Simulation summary

Q: What does r2SCAN give for the (010) surface of La12Y11InO24(O2)12 (Cm)?
A: The surface formation energy is 1.12 J/m^2.

Experimentally, Al4SiC4 (P63mc) has a band gap of 2.5 eV (hexagonal wurtzite-type Al4SiC4, phase modulated spectroscopic ellipsometry).
Task: estimate the QSGW result for α-Al4SiC4.
Answer: calculated band gap 2.71 eV

Task: estimate the r2SCAN result for the hexagonal ScCuPb(0001) surface (P63mc).
Answer: surface formation energy 1.31 J/m^2

As measured, PbCl2 (PbCl2 type) has a formation enthalpy of -85.9 kcal/mol, or -1.24 eV/atom (298 K).
Task: estimate the r²SCAN+rVV10 result for cubic lead(II) chloride (Fm-3m).
Answer: formation energy -1.43 eV atom⁻¹

Task: estimate the r2SCAN result for the cubic Rb3SbS3(111) surface (P213).
Answer: surface formation energy 0.27 J/m^2

Q: What does HSE06 with spin-orbit coupling give for monoclinic Y2Bi2O (C2/m)?
A: The calculated band gap is 0.00 eV.

Q: What does RPBE give for the CaCu5-type GdCu5(10-10) surface (remark: on the GdCu side of (10−10), with the saddle 0.36 eV below the gas)?
A: The dissociative adsorption barrier of gas-phase H2O (RPBE) is 0.00 eV.

Q: What does r²SCAN+rVV10 give for the tetragonal ordered Ga0.5Al0.5Bi(100) surface (I-42d)?
A: The surface formation energy is 0.67 J/m^2.

Q: What does r²SCAN+D4 give for trigonal ordered GaSe0.5S0.5 (P-3m1)?
A: The E_exf per unit area is 15.1 meV/Å².

Q: What does r2SCAN give for hexagonal Ti2Fe3Ir (P63/mmc)?
A: The formation energy is -0.35 eV atom⁻¹.

Task: estimate the the study of adsorption in the RPA (on RPBE's orbitals and structures) result for the rhombohedral ordered Zr0.5Ti0.5N(10-14) surface (R-3m).
Answer: E_top − E_other for CO (RPA, most favorable other site) -0.09 eV

Q: What does r2SCAN give for the orthorhombic Cu3VSe2S2(201) surface (Cmm2) (remark: may be polar)?
A: The surface formation energy is 0.63 J/m^2.

Q: What does HSE06 give for beta-mercury tetraborate?
A: The atomic volume is 8.2 Å3/atom.

Task: estimate the r²SCAN+rVV10 result for Nb2PtAl3 (P63/mmc).
Answer: calculated band gap 0.00 eV

Q: What does r2SCAN give for the point defect Zn_i in orthorhombic TaNb2B4 (Immm)?
A: The intercalation voltage for one added Zn atom is -4.06 V, the effective volume of one added zinc atom is 19.4 Å^3 and the change in total magnetization of the cell upon insertion of one Zn atom is 0.00 μB.

Q: What does r²SCAN+rVV10 give for rhombohedral Ca3SnSe4 (R-3m)?
A: The shear elastic modulus is 34 GPa and the modulus of elasticity in tension is 85 GPa.